DFT results

optPBE-vdW run on SrPbCu2O2Se2 (P3m1) finished: atomic volume = 21 Å3/atom
HSE06 run on LaZnHfAs3 (P2_1/m) finished: atomic volume = 23 Å3/atom
optB88-vdW run on Sr2CuO2I (R-3m) finished: atomic volume = 24 Å3/atom
SevenNet-0 (machine-learned potential) run on VIr7 (Fm-3m) finished: atomic volume = 14 Å3/atom
PBEsol run on Cu2Sn2AsBiSb2 (C2) finished: atomic volume = 27 Å3/atom
PET-OMAD-S (machine-learned potential) run on Zr2PtIrSi2 (Pmn2_1) finished: atomic volume = 16 Å3/atom
LDA run on CsScS2 (P6_3/mmc), at 1.5 GPa finished: atomic volume = 23 Å3/atom
r²SCAN run on WGeSi (P4/mmm) finished: atomic volume = 14 Å3/atom
HSE06 run on CaMg2Cu2 (I4/mmm) finished: atomic volume = 21 Å3/atom
PET-OMAD-S (machine-learned potential) run on GaBP2 (P3m1), +0.8% biaxial strain in the (10-10) plane finished: atomic volume = 16 Å3/atom
MS-B86bl run on YScAu2Ge2 (P3m1) finished: atomic volume = 20 Å3/atom
LDA run on rutile tin dioxide finished: atomic volume = 12 Å3/atom [experiment: volume = 11.91 Å³/atom (diffraction)]
r²SCAN run on Au3AgCu2 (P4/mmm) finished: atomic volume = 15 Å3/atom
WC run on Rb3OI (Pm-3m) finished: atomic volume = 34 Å3/atom
PET-OMAD-S (machine-learned potential) run on Si5C (I-4m2), at 2.5 GPa finished: atomic volume = 16 Å3/atom
PET-MAD-S 1.6 (machine-learned potential) run on Ir2Cu3 (C2/m) finished: atomic volume = 13 Å3/atom
WC run on ordered Ba0.5Ca0.5 (Cmmm) finished: atomic volume = 46 Å3/atom
PBEsol+D3 run on InGaAl2Sb4 (P-4m2), at 3 GPa finished: atomic volume = 29 Å3/atom
PBEsol run on Li2CaGeSe2S2 (Fmm2) finished: atomic volume = 21 Å3/atom
GFN1-xTB (tight binding) run on ordered AlP0.75As0.25 (P-4m2) finished: atomic volume = 21 Å3/atom
PBEsol run on ZrTaB4 (P6/mmm), 2 + 2 superlattice finished: atomic volume = 10 Å3/atom
SevenNet-l3i5 (machine-learned potential) run on BaPtCd3 (I4mm) finished: atomic volume = 27 Å3/atom
r²SCAN run on V5Cr (Cmmm) finished: atomic volume = 13 Å3/atom
PBEsol run on ordered Mg0.6Zn0.4S0.6Se0.4 (R3m) finished: atomic volume = 23 Å3/atom